InGaAl2O6 (R3) (+1.6% biaxial strain in the (0001) plane) was studied in GGA-PBE, where its lattice parameter a equals 5.150 Å, its length of lattice vector c equals 13.36 Å, its D_calc equals 5.429 g/cm³, its average nearest-neighbor distance equals 1.944 Å, its distance from oxygen to the closest atom in its first coordination shell equals 1.905 Å and its distance from O to its farthest first-shell neighbor equals 2.113 Å. Cr3Ag2Se6O18 (P-1, No. 2) was studied in PBE+U, where its lattice parameter a equals 5.013 Å, its unit-cell parameter b equals 9.164 Å and its length of lattice vector c equals 10.86 Å. Within PBE+D3(BJ), 3R-WS2 (R3m) (+2% uniaxial strain along [0001]) is found to have a lattice parameter a of 3.154 Å, a length of lattice vector c of 18.47 Å, a D_calc of 7.761 g/cm³, an average nearest-neighbor distance of 2.409 Å, a distance from sulfur to the closest atom in its first coordination shell of 2.408 Å and a distance from S to its farthest first-shell neighbor of 2.409 Å. Experimentally, unstrained WS2 (3R, R3m) has a = 3.162, c = 18.35 Å and a density of 7.73 g/cm³. Within GGA-PBEsol, orthorhombic ZnSiN2 (uniaxial [010] strain of -2%) is found to have a lattice parameter a of 5.276 Å, a unit-cell parameter b of 6.116 Å, a length of lattice vector c of 5.048 Å, a D_calc of 4.954 g/cm³, an average nearest-neighbor distance of 1.807 Å and a distance from nitrogen to the closest atom in its first coordination shell of 1.736 Å. Measurements on ZnSiN2 (Pna21) find a = 5.246, b = 6.28, c = 5.022 Å (powder XRD, on the paper's own axes). Ta2MoVC4 (C2/m, No. 12) (+2% (001) biaxial strain) was studied in r²SCAN, where its lattice parameter a equals 10.38 Å, its unit-cell parameter b equals 3.164 Å, its length of lattice vector c equals 5.325 Å, its D_calc equals 10.75 g/cm³, its average nearest-neighbor distance equals 2.162 Å and its distance from carbon to the closest atom in its first coordination shell equals 2.143 Å. Within GGA-PBEsol, SrFeNO2 (P4/mmm, No. 123) (at 2.5 GPa) is found to have a lattice parameter a of 3.910 Å, a length of lattice vector c of 3.536 Å, a D_calc of 5.819 g/cm³, an average nearest-neighbor distance of 2.017 Å, a distance from oxygen to the closest atom in its first coordination shell of 1.955 Å and a distance from O to its farthest first-shell neighbor of 1.955 Å. Al2O3 (R-3, No. 148) was studied in GGA-PBEsol, where its lattice parameter a equals 4.816 Å, its length of lattice vector c equals 13.44 Å, its D_calc equals 3.763 g/cm³ and its average nearest-neighbor distance equals 1.854 Å. When Al2O3 (corundum, R-3c) is measured, the density is 4 g/cm³ (298 K). Within rev-vdW-DF2, ZrPdSe4 (P2/m, No. 10) (uniaxial [001] strain of -2.4%) is found to have a lattice parameter a of 5.965 Å, a unit-cell parameter b of 3.776 Å, a length of lattice vector c of 5.970 Å, a D_calc of 6.351 g/cm³, an average nearest-neighbor distance of 2.599 Å and a distance from selenium to the closest atom in its first coordination shell of 2.561 Å. A 2D slab of MgP2TiS6 was studied in GGA-PBE (remark: not the ground state), where its lattice parameter a equals 6.094 Å, its average nearest-neighbor distance equals 2.171 Å and its vertical distance between the top and bottom atoms equals 3.183 Å. Within GGA-PBEsol, Hg2ZnTe3 (C2, No. 5) (-1% (100) biaxial strain) is found to have a lattice parameter a of 7.499 Å, a unit-cell parameter b of 4.526 Å, a length of lattice vector c of 9.940 Å, a D_calc of 8.367 g/cm³, an average nearest-neighbor distance of 2.680 Å and a distance from tellurium to the closest atom in its first coordination shell of 2.635 Å. Within LDA, Pt7NiGe2Si6 (Pm, No. 6) (uniaxial [100] strain of -1.6%) is found to have a lattice parameter a of 7.971 Å, a unit-cell parameter b of 3.618 Å, a length of lattice vector c of 8.125 Å, a D_calc of 12.34 g/cm³, an average nearest-neighbor distance of 2.378 Å and a distance from nickel to the closest atom in its first coordination shell of 2.335 Å. Mo2Ru3Co (Cm, No. 8) (uniaxial [010] strain of +1.6%) was studied in GGA-PBE, where its lattice parameter a equals 9.766 Å, its unit-cell parameter b equals 2.788 Å, its length of lattice vector c equals 6.372 Å, its D_calc equals 10.95 g/cm³, its average nearest-neighbor distance equals 2.628 Å and its distance from cobalt to the closest atom in its first coordination shell equals 2.615 Å.